D022 TaAl3 [I4/mmm], at 6 GPa / EAM (force field) / volume per atom 16 Å³ per atom; vs experiment: TaAl3 (I4/mmm) at ambient pressure: volume = 15.75 Å³/atom (293 K, diffraction)
ceria (CeO2) [Fm-3m], +2% biaxial strain in the (001) plane / LAK / volume per atom 14 Å³ per atom; vs experiment: unstrained CeO2 (Fm-3m): volume = 13.18 Å³/atom (298 K, diffraction)
rocksalt indium(III) phosphide [#225] / PBEsol+D3 / volume per atom 20 Å³ per atom; vs experiment: InP (F-43m): volume = 25.03 Å³/atom (diffraction)
tetragonal Ga₂AlN₃ [#119] / optB86b-vdW / volume per atom 11 Å³ per atom
Ag [Fm-3m] / revPBE / volume per atom 18 Å³ per atom; vs experiment: volume = 17.05 Å³/atom (293 K, diffraction)
A15 trichromium silicide / r2SCAN / volume per atom 11 Å³ per atom; vs experiment: volume = 11.81 Å³/atom (diffraction)
rhombohedral strontium nitride hydride [#166], uniaxial strain ε = +2.4% along [112̄0] / PBE+D4 / volume per atom 20 Å³ per atom
hexagonal zinc(II) selenide [#194] / PBE / volume per atom 20 Å³ per atom; vs experiment: ZnSe (F-43m): volume = 22.76 Å³/atom (diffraction)
cubic boron arsenide [#216], pressure: 12 GPa / GFN1-xTB (tight binding) / volume per atom 12 Å³ per atom; vs experiment: BAs (F-43m) at ambient pressure: volume = 13.63 Å³/atom (diffraction)
rocksalt calcium sulphide [#225], uniaxial strain ε = -1.2% along [001] / PBE / volume per atom 23 Å³ per atom; vs experiment: unstrained CaS (Fm-3m): volume = 23.03 Å³/atom (diffraction)
body-centered tetragonal indium / PBE+D4 / volume per atom 26 Å³ per atom; vs experiment: volume = 26.14 Å³/atom (diffraction)
hexagonal Mg₇Zn [#187] / MACE-MPA-0 (machine-learned potential) / volume per atom 22 Å³ per atom
tetragonal Ba₂TeS [#123] / PET-OMAD-S (machine-learned potential) / volume per atom 37 Å³ per atom
wurtzite CdS [P63mc] / PBE+D4 / volume per atom 25 Å³ per atom; vs experiment: volume = 25.12 Å³/atom (diffraction)
tetragonal LiCu₂P₂ [#139] / MACE-MPA-0 (machine-learned potential) / volume per atom 15 Å³ per atom; vs experiment: volume = 14.43 Å³/atom (diffraction)
FeSi-type PtAl, pressure: 2.5 GPa / PET-OMAD-S (machine-learned potential) / volume per atom 14 Å³ per atom
cubic LiGa₃ [#221] / PET-OMAD-S (machine-learned potential) / volume per atom 16 Å³ per atom
tetragonal Na₂HgO₂ [#139] / PBE / volume per atom 16 Å³ per atom; vs experiment: volume = 15.58 Å³/atom (diffraction)
hexagonal close-packed rhenium / PBE / volume per atom 15 Å³ per atom; vs experiment: volume = 14.71 Å³/atom (diffraction)
Ta3HfC4 [I4/mmm] / rev-vdW-DF2 / volume per atom 11 Å³ per atom
dolomite CaMgC₂O₆ [#148], pressure: 6 GPa / PET-MAD-S 1.6 (machine-learned potential) / volume per atom 10 Å³ per atom; vs experiment: CaMgC2O6 (R-3) at ambient pressure: volume = 10.71 Å³/atom (diffraction)
zinc-blende BP [F-43m], +1.6% uniaxial strain along [001] / GFN1-xTB (tight binding) / volume per atom 12 Å³ per atom; vs experiment: unstrained BP (F-43m): volume = 11.77 Å³/atom (diffraction)
zinc-blende CdSe [F-43m], +1.6% biaxial strain in the (001) plane / vdW-DF-cx / volume per atom 29 Å³ per atom; vs experiment: unstrained CdSe (P63mc): volume = 28.05 Å³/atom (diffraction)
zincite (zinc(II) oxide), +3.6% (0001) biaxial strain / rigid-ion Morse (force field) / volume per atom 11 Å³ per atom; vs experiment: unstrained ZnO (P63mc): volume = 11.90 Å³/atom (298 K, diffraction)